Calculated properties

Pd2SeS3 (Pc), -0.8% biaxial strain in the (001) plane
functional: rev-vdW-DF2
theoretical band gap: 0.0 eV

NaCuO (No. 139)
functional: optB86b-vdW
theoretical band gap: 1.3 eV

In6Se5S, 2D sheet, biaxial in-plane strain ε = +1.2%
functional: HSE06@PBE
theoretical band gap: 2.2 eV

Ca2HfZrS6 (No. 146)
functional: PBE
theoretical band gap: 1.6 eV

SrMn2As2 (No. 164)
functional: HSE06
remark: not the ground state
theoretical band gap: 0.0 eV

Sc2InAlN4 (No. 10)
functional: HSE06
theoretical band gap: 2.6 eV

NaLaZn2Cd2P4 (No. 6), +3% [010] uniaxial strain
functional: HSE06@PBE
theoretical band gap: 1.1 eV

Mg2SSe (No. 115)
functional: PBEsol
theoretical band gap: 2.7 eV

CdZn3Se2Te2 (No. 6)
functional: HSE06@PBE
theoretical band gap: 1.4 eV

rhombohedral BTO (No. 160), -4.5% [0001] uniaxial strain
functional: PBEsol
theoretical band gap: 1.9 eV
measured: unstrained BaTiO3 (P4mm): band gap 3.2 eV

TaCr3Si4 (No. 146), uniaxial ε_[0001] = +3%, ε⊥ = 0
functional: PBE
theoretical band gap: 0.0 eV

rutile SnO2 (P42/mnm), +2% biaxial strain in the (001) plane, other dimensions held
functional: GW (G0W0@PBE)
theoretical band gap: 1.3 eV
measured: unstrained SnO2 (P42/mnm): band gap 3.6 eV (bulk)

GeSi5N8 (Pm)
functional: PBE
theoretical band gap: 3.9 eV

GeSi4C5 (No. 160), lattice parameters set to SnSi4C5 values
functional: PBEsol
theoretical band gap: 1.8 eV

K2Te (Fm-3m)
functional: HSE06
theoretical band gap: 2.9 eV

Ge3Si3N8 (C2), +1% uniaxial strain along [100], other dimensions held
functional: PBEsol+D3(BJ)
theoretical band gap: 2.7 eV

LuScN2 (P4/mmm)
functional: PBEsol
theoretical band gap: 0.0 eV

VMoN2 (No. 166), lattice parameters set to ZrMoN2 values
functional: PBE
theoretical band gap: 0.0 eV

Bi2O2S (I4/mmm)
functional: HSE06+D3(BJ)
theoretical band gap: 1.5 eV

AgAl4 (P-6m2)
functional: LDA
theoretical band gap: 0.0 eV

cadmium gallate (No. 9)
functional: LDA
theoretical band gap: 1.0 eV
measured: CdGa2O4 (Fd-3m): band gap 3.5 eV (powder, diffuse reflectance)

CdZn2O3 (No. 8)
functional: r2SCAN
theoretical band gap: 0.7 eV

GaAlN2 (No. 156)
functional: GW (G0W0@PBEsol)
theoretical band gap: 4.1 eV

CSi9 (I-4)
functional: r2SCAN
theoretical band gap: 1.0 eV